Simulation summary

orthorhombic VNbO4 (#65), no spin by PBE+U -> density of electronic states g(E) within roughly 0.4 eV on either side of the Fermi level 0.669 states/eV per atom
orthorhombic Al3P2As (#44) by DFT-PBEsol -> lowest zone-centre optic mode frequency (negative when imaginary) 106.2 cm-1, mean electronic dielectric constant ε∞ 8.696, n_avg (long-wavelength limit, mean over directions) 2.949
tetragonal MoCoSi2 (#123) by DFT (r2SCAN) -> calculated electronic band gap 0.00 eV
orthorhombic KAlRu2O6 (#44), +0.5% biaxial strain in the (001) plane by DFT (LDA) (remark: doubtful: the average over energy may be far from the value at the Fermi level itself, and can even change the other way) -> density of electronic states g(E) within roughly 0.2 eV on either side of the Fermi level 0.660 states/eV per atom
orthorhombic ordered Ga0.25Al0.75 (#65) by DFT (r2SCAN) (remark: doubtful) -> mean magnitude of the group velocity on the Fermi surface 11.94 10⁵ m/s
orthorhombic NbTi3Si2Ge2 (#47), -0.75% uniaxial strain along [001] by DFT-PBE -> mean atomic volume 15.7 A^3/atom
tetragonal perovskite SrHfO3 by HSE06@PBE -> calculated Eg^dir 5.939 eV; vs lab value: SrHfO3 (Pnma): band gap = 6.1 eV (film, spectroscopic ellipsometry)
tetragonal Rb2Ca2AsSb (#99), +1% biaxial strain in the (001) plane by MACE-MPA-0 (machine-learned potential) -> lowest zone-centre optic mode frequency (negative when imaginary) 47.67 cm-1